[SCAN] HfNi6Ge3Si3 [P-6m2] (remark: doubtful: it includes the strain energy of another functional's geometry): E_f = -0.44 eV atom⁻¹
[DFT (PBEsol)] TaNbW2Si8 [Cmm2, no. 35], Cmm2 order with 25% unlike pairs: electronic density of states near the Fermi level (within about 0.4 eV) = 0.241 states/eV per atom, ΔE relative to the Cmm2 ordered structure (50% unlike pairs) = 4.646 meV atom⁻¹
[optB88-vdW] WZrS2Te2 [Pm, no. 6], +1.6% uniaxial strain along [010]: calculated energy band gap = 0.00 eV
[DFT (PBEsol)] TaSe2, ultrathin sheet: electronic density of states near the Fermi level (within about 0.2 eV) = 0.600 states/eV per atom
[DFT (PBEsol)] Sn2CSi [P-4m2, no. 115]: density = 5.482 g/cm3, average nearest-neighbor distance = 2.333 angstrom, a = 3.881 angstrom, cell parameter along the c axis = 5.582 angstrom, average nearest-neighbor distance at the 4-coordinate C site = 2.270 angstrom
[DFT (PBE)] cubic perovskite SrNbO3, at 5 GPa (remark: without LO-TO splitting): highest optical phonon frequency at Γ = 620 cm-1
[r2SCAN meta-GGA] Ga4S3Te3 [Immm], at 1 GPa: mean atomic volume = 21.9 A^3/atom
[DFT (PBEsol)] Ir3NiSi8 [Pmmm, no. 47]: density = 8.107 g/cm3, average nearest-neighbor distance = 2.393 angstrom, a = 3.953 angstrom, b-axis length = 5.642 angstrom, cell parameter along the c axis = 7.897 angstrom, average nearest-neighbor distance at the 8-coordinate Ir site = 2.452 angstrom
[SevenNet-l3i5 (machine-learned potential)] SnSi3O8 [C2, no. 5]: E_f = -2.41 eV atom⁻¹
[EAM (force field)] Ru, -2.4% biaxial strain in the (10-10) plane: mean atomic volume = 13.3 A^3/atom [experiment: unstrained Ru (P63/mmc): volume 13.55 Å³/atom (diffraction)]
[DFT (PBE)] InS [Fm-3m, no. 225], on the lattice of InSe: average nearest-neighbor distance = 2.957 angstrom, average nearest-neighbor distance at the 6-coordinate S site = 2.957 angstrom
[rigid-ion Morse (force field)] MgZn5O6 [R3, no. 146], +1% biaxial strain in the (0001) plane: energy difference ΔE with respect to the unstrained lattice = 1.195 meV atom⁻¹, average of the two in-plane principal stresses (tension taken as positive) = 1.592 GPa